Simulation summary

HgCN2 (mercuric cyanamide) (space group No. 166); PET-MAD-S 1.6 (machine-learned potential); volume: 14.0 Å^3/atom [experiment: HgCN2 (P21/c): volume = 15.25 Å³/atom (diffraction)]
V6GaIr (space group F4132), 2 + 2 superlattice; DFT (PBEsol); volume: 13.1 Å^3/atom
MoS2SeTeTi (space group No. 156), superlattice with 1/1 periodicity; rVV10; volume: 21.6 Å^3/atom
Al4Co4GaGe (space group No. 164), superlattice with 1/1 periodicity; r2SCAN meta-GGA; volume: 13.3 Å^3/atom
ordered Zn0.5Cd0.5S (space group No. 123), superlattice with 3/3 periodicity; r2SCAN meta-GGA; volume: 18.4 Å^3/atom
CsGaKPb2Tl (space group No. 25), superlattice with 1/1 periodicity; DFT (PBEsol); volume: 36.2 Å^3/atom
NiRuAl3 (space group Cmme), 2 + 2 superlattice; HSE03; volume: 13.1 Å^3/atom
Fe2CoNi4W (space group P4/mmm), 2 + 2 superlattice; GAM; volume: 11.7 Å^3/atom
B2C2LiNa (space group No. 187), superlattice with 4/4 periodicity; DFT (PBEsol); volume: 8.5 Å^3/atom
CoGa3Mg2Rh (space group No. 10), superlattice with 2/2 periodicity; PET-OMat-S (machine-learned potential); volume: 16.4 Å^3/atom
PbS6SnTh2 (space group No. 2), superlattice with 2/2 periodicity; HSE06 hybrid DFT; volume: 25.4 Å^3/atom
Cr3Si-type trimolybdenum silicide; HSE06 hybrid DFT; volume: 14.4 Å^3/atom [experiment: volume = 14.58 Å³/atom (diffraction)]
HfNTiZn (space group No. 10), superlattice with 1/1 periodicity; PET-OMAD-S (machine-learned potential); volume: 13.9 Å^3/atom
AuBaCu2Pt2 (space group No. 66); HSE06 hybrid DFT; volume: 19.1 Å^3/atom
In4SbAs2P (space group Pm), 2 + 2 superlattice; r2SCAN meta-GGA; volume: 29.4 Å^3/atom
Mn2Ni3Pt (space group No. 123); DFT (PBEsol); volume: 11.9 Å^3/atom
Au5Cu5Sn2 (space group No. 4), superlattice with 2/2 periodicity; r2SCAN meta-GGA; volume: 16.0 Å^3/atom
Si3Ta2 (space group No. 12); PET-OMat-S (machine-learned potential); volume: 15.3 Å^3/atom
roquesite (copper indium disulfide); r2SCAN meta-GGA; volume: 21.2 Å^3/atom [experiment: volume = 21.20 Å³/atom (diffraction)]
Ag4Au2InSn (space group No. 156), superlattice with 1/1 periodicity; DFT-LDA; volume: 18.1 Å^3/atom
Cu3In (space group No. 194); SevenNet-0 (machine-learned potential); volume: 14.3 Å^3/atom
In3Zr (space group No. 139); DFT (PBEsol); volume: 21.5 Å^3/atom
BGaMn (space group No. 12); PET-OMat-S (machine-learned potential); volume: 10.8 Å^3/atom
Ga7MgSr2 (space group No. 115); PET-OMat-S (machine-learned potential); volume: 22.3 Å^3/atom